Simulation summary

| Formula | Space group | System | measured | Theory | Remark | Result |
|---|---|---|---|---|---|---|
| Zr3WN6 | Cmc21 | - | - | r²SCAN | - | formation energy from the elements -1.4 eV atom⁻¹ |
| CaMnSi | P4/nmm | - | - | r²SCAN | - | formation energy from the elements -0.5 eV atom⁻¹ |
| Sr3Sc4O9 | R3 | - | - | r²SCAN | - | volume 14 Å³ per atom |
| Sc7Au2Te2 | Imm2 | - | - | Boltzmann equation in the hybrid HSE06 | - | HSE06 BTE fraction of phonon thermal conductivity arising from intermode tunneling at room temperature 5.69 %; average frequency-normalised phonon broadening at room temperature at the HSE06 level 2.2 % |
| BaMoTeO5F2 | P21/c | - | - | r²SCAN | - | formation energy from the elements -2.4 eV atom⁻¹ |
| wolframite-type magnesium tungstate | - | - | density = 6.89 g/cm³ | r²SCAN | - | volumetric mass density 6.89 g/cm3; signed distance to the hull of all other phases (positive above) -99 meV/atom; atomisation energy per atom 6.16 eV atom⁻¹ |
| TiGeO4 | Cmmm | - | - | an independent-particle absorption spectrum (r2SCAN, shifted to HSE06's gap) | - | theoretical offset of the absorption edge above E_g 0.70 eV; 589 nm birefringence 0.168; optical constant n at 589 nm 2.27 |
| SrSi6N8 | Imm2 | - | - | HSE06 | - | Λ_50 at room temperature (phonon BTE, HSE06) 19.6 nm; mean lattice contribution to the thermal conductivity at room temperature with all elements monoisotopic (Boltzmann equation, HSE06) 13.24 W/(m·K); HSE06-BTE ratio of four-phonon to total scattering for heat-conducting modes at room temperature 12.3 % |
| V2O3 (vanadium sesquioxide) | Ibca | - | V2O3 (R-3c): bulk modulus = 197 GPa (powder, synchrotron X-ray diffraction in helium to 18.9 GPa) | r2SCAN+U | - | K_0 213 GPa |
| Ba9Ge4O | I4/m | - | - | HSE06 | - | theoretical direct band gap 0.57 eV |
| Cs4HfO4 | P21/c | - | - | G0W0 with the Bethe-Salpeter equation (from r2SCAN) | estimated for the indirect exciton, with the direct one at 4.42 eV | theoretical optical energy gap from BSE on top of G0W0 4.31 eV |
| CuGa3As2Te2 | C2 | (210) face | - | r²SCAN | - | E_surf 0.5 J/m² |